[HSE06] Sr3CdO4 (I-43m): calculated least direct gap = 3.87 eV
[HSE06+D3] GeAs2Se4 (R-3m, #166): calculated least direct gap = 0.71 eV, calculated band gap with spin-orbit coupling = 0.65 eV, density = 5.93 g/cm³, energy above competing phases = 56 meV/atom
[r²SCAN+U] Cs2La2Ti3O10 (I4/mmm, #139): calculated least direct gap = 2.81 eV
[HSE06] La2Ti2SiO9 (C2/m, #12): calculated least direct gap = 4.28 eV
[HSE06] AgCuVO4 (Pnma, #62): calculated least direct gap = 3.01 eV
[HSE06] Ga2AlP3 (Cmc21): calculated least direct gap = 2.51 eV
[HSE06] Ca2LaMg2Ge2O8(AsO4) (I41/acd, #142): calculated least direct gap = 4.99 eV
[HSE06] Ag2HgGeTe3S (Cm, #8): calculated least direct gap = 0.75 eV
[HSE06] LiScHf4Zr15O39 (P1): calculated least direct gap = 2.15 eV
[HSE06] NdTbGaAlO6 (P-1, #2) (remark: 4f levels left out): calculated least direct gap = 6.85 eV
[HSE06] NaSnP (P63mc, #186): calculated least direct gap = 1.76 eV
[HSE06] CaLu2HfSe6 (C2/m): calculated least direct gap = 2.65 eV, calculated band gap with spin-orbit coupling = 1.84 eV
[HSE06] CsSi (I41/acd): calculated least direct gap = 1.71 eV, calculated band gap with spin-orbit coupling = 1.71 eV
[HSE06] BaSc2Te4 (Cmcm, #63): calculated least direct gap = 1.30 eV
[HSE06] Tl2Ge4O9 (P63/m, #176): calculated least direct gap = 4.14 eV, calculated band gap with spin-orbit coupling = 3.91 eV
[HSE06] Ba2Sr3O(O2)4 (C2/m, #12): calculated least direct gap = 4.17 eV, calculated band gap with spin-orbit coupling = 4.16 eV
[HSE06] ZnSiO2(OH)2 (C2, #5): calculated least direct gap = 6.29 eV
[PBEsol] Ag2Ti4O9 (P-3c1, #165): calculated least direct gap = 1.95 eV
[HSE06] ScNbO4 (I-4m2): calculated least direct gap = 3.74 eV [experiment: ScNbO4 (P2/c): optical gap = 4.8 eV (from a fit with excitons, not a Tauc plot, at room temperature, by diffuse reflectance, on a powder)]
[HSE06] ZrSn3O8 (P21212, #18): calculated least direct gap = 4.12 eV
[PBEsol] Li2MgTi3O8 (P4332, #212): calculated least direct gap = 3.06 eV
[r2SCAN] BaCaAlTaO6 (F-43m, #216): calculated least direct gap = 4.13 eV
[HSE06] EuInCl3 (Cmcm, #63): calculated least direct gap = 2.32 eV
[HSE06] Sr4Ca2Mn2TiGe3O18 (P-3): calculated least direct gap = 3.07 eV